First-principles data

AlFeO3 (C2/m) | r2SCAN+U | average volume per atom 10 Å^3/atom; vs experiment: AlFeO3 (Pna21): volume = 9.85 Å³/atom (298 K, diffraction)